DFT results

At the DFT (LDA) level, the (010) face of monoclinic dicopper tin trisulfide (d_slab = 17.2 Å) (remark: doubtful: it includes the strain energy of another functional's geometry) shows a surface energy γ of 0.65 J/m².
According to DFT-PBEsol, tetragonal intermetallic InGaBi2 (P-4m2) (remark: doubtful: it includes the strain energy of another functional's geometry) has a formation energy of 0.04 eV per atom.
According to HSE06@PBE, a 2D form of alpha-tin selenide (Pnma) (2-layer) has a CBM depth below vacuum of 3.37 eV. In experiments on SnSe (orthorhombic (GeS-type, Pnma)), the electron affinity is 4.03 eV ((100) face, photoemission plus optical absorption).
At the DFT-PBE level, a neutral Mo-on-Ga antisite in Mo6GaSb (Pm-3) (32-atom cell) shows an avg. 1NN radial relaxation around the defect (+ outward, − inward) of 0.009 Å and a maximum host-atom displacement of 0.025 Å.
At the DFT-PBEsol level, tetragonal aluminum arsenate (I-4) shows an electron band mass of 0.59 m_e.
At the MACE-MPA-0 (machine-learned potential) level, orthorhombic intermetallic Fe2CoNi (Pmma) shows a B0 of 149 GPa.
According to PBE0@PBE, the (11-20) face of trigonal Al1 As1 In2 P2 (P3m1) (d_slab = 6.2 Å) has a CBM depth below vacuum of 4.14 eV.
According to HSE06@PBE, the (311) face of cubic strontium hydride (Fm-3m) (d_slab = 10.6 Å) has a CBM depth below vacuum of 1.73 eV.
According to DFT-r2SCAN, monoclinic Ge16 Sb2 Si15 Sn3 (Cm) (near configuration) (remark: doubtful: it includes the strain energy of another functional's geometry) has a pair interaction energy E_int (negative values indicate attraction) of 0.021 eV.
At the r2SCAN+SOC level, the (100) face of orthorhombic iridium monosilicide (d_slab = 8.4 Å) shows a vacuum work function of 5.10 eV. Measurements on IrSi (Pnma) find a work function of 5.08 eV (photoemission in UHV).
At the DFT-r2SCAN level, a 2D form of Ga1 Sb3 Se4 Te2 (remark: doubtful) shows a CBM depth below vacuum of 4.55 eV.
At the MACE-MPA-0 (machine-learned potential) level, the (11-20) surface of TaNbC2 (P-6m2) (7.8 Å film) shows a surface energy γ of 2.73 J/m².